LDA predicts that a thin film exposing the (001) face of silver chloride (thickness ~11 Å, Cu replacing the outermost Ag atoms) has a VBM depth below vacuum of 5.61 eV.
rVV10 predicts that a two-dimensional crystal of 1T-hafnium diselenide (number of layers: 1) has a VBM depth below vacuum of 5.69 eV.
HSE06@PBE predicts that the (11-20) surface of GaAlPAs (P3m1) (7.9 Å film) has a VBM depth below vacuum of 5.80 eV.
HSE06@PBE gives a sheet of PbO (Pmn21) (2 layers) a VBM depth below vacuum of 5.45 eV.
PBEsol gives the (110) surface plane of NbCoPb (F-43m, no. 216) (d_slab = 10.6 Å) a VBM depth below vacuum of 4.32 eV.
PBE predicts that the (001) surface of TiO2 (Pnma) (13.5 Å film) has a VBM depth below vacuum of 6.61 eV. Measurements on TiO2 (P42/mnm) find an ionisation energy of 7.57 eV (single crystal, (001) face, UPS work function plus XPS valence-band edge).
PW91 gives a (11-20) film of ScAlN2 (about 9 Å thick ({110} on the underlying cubic axes)) a VBM depth below vacuum of 3.67 eV.
HSE06 predicts that the (010) surface plane of yttrium scandate (P21/m, no. 11) (d_slab = 5.6 Å) has a VBM depth below vacuum of 5.36 eV.